Calculated properties

| Crystal | Space group | System | observed | Method | Remark | Result |
|---|---|---|---|---|---|---|
| copper indium chloride (CuInCl4) | #82 | Al substitutional on In, 12.5% Al-doped | - | DD-r2SCANH | - | calculated widest gap near the Fermi level 4.161 eV; calculated gap between filled and empty levels 4.161 eV |
| iridium nickel silicide (Ir3Ni5Si8) | #8 | neutral Ir vacancy (6-fold site), 32-atom supercell, referenced to the pure elements | - | DFT (PBEsol) | - | defect formation energy 2.38 eV |
| barium iridium oxide (Ba2Ir3O9) | #197 | F substitutional on O (site 1 of 2), 1/18 substitution | - | optPBE-vdW | doubtful: it includes the strain energy of another functional's geometry | substitution energy -1.13 eV |
| ordered Mg0.2Cd0.8Se | #82 | - | - | r2SCAN+D3(BJ) | - | hole mass (harmonic mean over directions) 0.315 m_e |
| intermetallic Co5Pd3(11-20) | #160 | 5.2-Å-thick slab | - | r2SCAN meta-GGA | - | work function 4.49 eV |
| antimony(III) selenide (Sb2Se3) | #11 | (010) face, 4.0-Å-thick slab | Sb2Se3 (orthorhombic, Pbnm setting, Pnma): ionisation energy = 5.13 eV ((100) face, XPS valence band edge and secondary electron cut-off) | r2SCAN meta-GGA | - | ionization energy 5.53 eV |
| SnPtO4 | I41md | (110) surface, 4.6 Å film | - | r2SCAN+rVV10 | - | surface energy 1.91 J/m2 |
| intermetallic PtAg3(100) | #139 | 4.0-Å-thick slab | - | HSE12s+SOC | - | work function 4.46 eV |
| ordered CdSiP0.5As1.5 | #5 | - | - | DFT (PBEsol) | - | calculated widest gap near the Fermi level 0.904 eV; calculated gap between filled and empty levels 0.904 eV |
| BiSc8Sb3S4 | #42 | - | - | DFT (PBEsol) | - | density of states within about 0.4 eV of the Fermi level 0.517 states/eV per atom; highest zone-centre vibration of the computed cell 291.2 cm⁻¹; energy of mixing from Sc2SbS and Sc2BiS in the Pmmn structure 2.182 meV/atom |
| Mo2MnV2Co | C2/m | - | - | PET-OMat-S (machine-learned potential) | - | bulk modulus 219 GPa |
| intermetallic LaGaAl3(100) | #107 | 8.5-Å-thick slab | - | r2SCAN+rVV10+SOC | - | density of states within about 0.2 eV of the Fermi level 0.428 states/eV per atom |
| WC-type niobium mononitride | - | Ge substitutional on Nb, 1/18 substitution | - | DFT (PBEsol) | - | density of states within about 0.4 eV of the Fermi level 0.243 states/eV per atom |
| HCdOF | #31 | - | - | r2SCAN meta-GGA | - | volume 11.5 Å³/atom |
| intermetallic Ba3Ag4Sn2(001) | #12 | 9.3-Å-thick slab | - | DFT-LDA | - | work function 3.72 eV |
| barium metaniobate (BaNb2O6) | #55 | Pb substitutional on Nb, 25% Pb-doped | - | DFT-LDA | doubtful: the moment doesn't fit the electron count, so bands are partly filled on this k-mesh | net spin moment of the cell 0.594 μB; largest spin moment on one atom 0.169 μB |
| ordered WS1.5Te0.5 | #8 | - | - | r2SCAN+D3(BJ) | - | mean spacing of the layers 6.557 Å |
| intermetallic CoMg2In2 | #123 | - | - | LAK | - | density of states within about 0.4 eV of the Fermi level 0.445 states/eV per atom |
| BaPb4S5 | Immm | - | - | DFT (PBEsol) | - | volume 26.9 Å³/atom |
| Ti3Cu4In | P4/mmm | - | - | r2SCAN meta-GGA | - | density of states within about 0.4 eV of the Fermi level 0.645 states/eV per atom; spin polarisation near the Fermi level 11.67 %; largest spin moment on one atom 0.962 μB |
| intermetallic TiTa4Mo5(110) | #123 | 9.0-Å-thick slab | - | HISS | - | density of states within about 0.2 eV of the Fermi level 0.610 states/eV per atom |
| intermetallic NbNiSn | #194 | neutral Sn vacancy, 36-atom host supercell | - | DFT (PBEsol) | - | density of states within about 0.4 eV of the Fermi level 0.868 states/eV per atom |
| intermetallic Mg3Y3PdCu2 | #189 | - | - | v2-sregTM | - | density of states within about 0.2 eV of the Fermi level 1.024 states/eV per atom |
| intermetallic PdAl5 | #140 | Ga substitutional on Al (9-fold site), 1/40 substitution | - | r2SCAN meta-GGA | - | lattice constant a 6.364 Å; lattice constant c 9.948 Å; mean distance from the doped site to its 9 nearest neighbours 2.785 Å; change in volume per atom -0.010 % |